DFT results

formula	space group	case	functional	remark	result	observed
tetragonal Ta2Se	P4/nmm, tetragonal	[100] axis strained uniaxially by +1.6%	optB88-vdW	-	density of states within about 0.2 eV of the Fermi level 0.637 states/eV per atom; energy relative to the unstrained cell 2.479 meV/atom; uniaxial stress, positive in tension 2.674 GPa	-
cubic AgCuZnAl	F-43m, cubic	-	DFT-r2SCAN	-	volume 14.3 Å³/atom	-
orthorhombic Mg3Pd3Zn2	Immm, orthorhombic	-	DFT-PBEsol	-	density of states within about 0.4 eV of the Fermi level 0.259 states/eV per atom; shear modulus (Hill average) 44.84 GPa; Young's modulus (Hill average) 117.6 GPa; Poisson's ratio (Hill average) 0.311; longitudinal speed of sound in a polycrystal 4.779 km/s; transverse speed of sound in a polycrystal 2.502 km/s	-
SrPtGa3	I4mm	-	r2SCAN+SOC	-	volume 20.4 Å³/atom	-
orthorhombic Na4PdPtH4	Cmmm, orthorhombic	-	DFT-r2SCAN	-	volume 14.1 Å³/atom	-
tetragonal ZrTiPt2Si2	P-4m2, tetragonal	(001)-plane biaxial strain: -4.5%	PET-OMAD-S (machine-learned potential)	-	energy relative to the unstrained cell 52.94 meV/atom; mean in-plane stress, positive in tension -11.03 GPa	-
orthorhombic Ca3S2Se	Immm, orthorhombic	-	r2SCAN+D3(BJ)	doubtful	mean electron mass 0.42 m_e	-
orthorhombic NiGa	Cmcm, orthorhombic	keeping the NbGa lattice	DFT-HSE06	-	lowest optical phonon at the zone centre (negative if imaginary) 45.87 cm⁻¹	-
tetragonal Fr2WOCl5	I4mm, tetragonal	-	TM	-	volume 29.3 Å³/atom	-
trigonal Ga4Al2NSb5	P3m1, trigonal	-	DFT-PBEsol	-	density of states within about 0.4 eV of the Fermi level 0.149 states/eV per atom	-
hexagonal Ta3C2S	P63/mmc, hexagonal	-	MACE-MPA-0 (machine-learned potential)	-	elastic constant C44 104.4 GPa; Poisson's ratio (Hill average) 0.331; longitudinal speed of sound in a polycrystal 5.593 km/s; transverse speed of sound in a polycrystal 2.814 km/s; elastic Debye temperature 402.7 K	-
trigonal AcScSeO6	P312, trigonal	-	DFT-PBEsol	-	calculated band gap 2.17 eV	-
Sr2Ru4Si3Ge	Amm2	-	DFT-r2SCAN	-	density of states within about 0.4 eV of the Fermi level 0.386 states/eV per atom; highest zone-centre vibration of the computed cell 419.1 cm⁻¹; energy of mixing from SrRu2Ge2 and SrRu2Si2 in the I4/mmm structure -3.695 meV/atom	-
YB6	Pm-3m	-	PET-OMat-S (machine-learned potential)	-	volume 9.8 Å³/atom	-
hexagonal RbYO2	P63/mmc, hexagonal	-	PET-OMat-S (machine-learned potential)	-	volume 17.4 Å³/atom	-
cubic YAg4Al	F-43m, cubic	-	DFT-PBEsol	without LO-TO splitting	top optical phonon 270 cm-1	-
orthorhombic In4GaAsSb4	Imm2, orthorhombic	(001)-plane biaxial strain: -2.4%	DFT-r2SCAN	-	lowest optical phonon at the zone centre (negative if imaginary) 33.79 cm⁻¹	-
La4CuIn3	Pmm2	-0.5% uniaxial strain along [010]	DFT-r2SCAN	-	density of states within about 0.2 eV of the Fermi level 0.850 states/eV per atom; energy relative to the unstrained cell 0.112 meV/atom; uniaxial stress, positive in tension -0.184 GPa	-
tetragonal Pd4Ni	I4/mmm, tetragonal	[110] axis strained uniaxially by -2%	PBEsol+DMFT	-	largest lasting moment of a d shell in the paramagnet 0.663 μB; largest instantaneous moment of a d shell 1.070 μB; mass enhancement of the quasiparticles 1.636	-
rhombohedral CuGaS2 (copper gallium disulfide)	R-3m, rhombohedral	-	SCAN	-	hole mass (harmonic mean over directions) 0.649 m_e	CuGaS2 (I-42d): hole mass = 0.69 m_e (single crystal, Hall-effect analysis)
monoclinic ScGe2InSeS4	Cm, monoclinic	-	DFT-HSE06	-	calculated smallest direct gap 1.565 eV	-
tetragonal CaPdSi	P4/nmm, tetragonal	-	DFT-PBEsol	without LO-TO splitting	top optical phonon 289 cm-1	-
monoclinic CdMg3ZnS2Te3	Cm, monoclinic	-2.4% equibiaxial strain in (001), other strain components zero	DFT-PBEsol	doubtful	static permittivity 8.9	-
trigonal ordered MoS0.5Se1.5	P-3m1, trigonal	keeping the Ti2SSe3 lattice	DFT-r2SCAN	-	calculated band gap 0.00 eV	-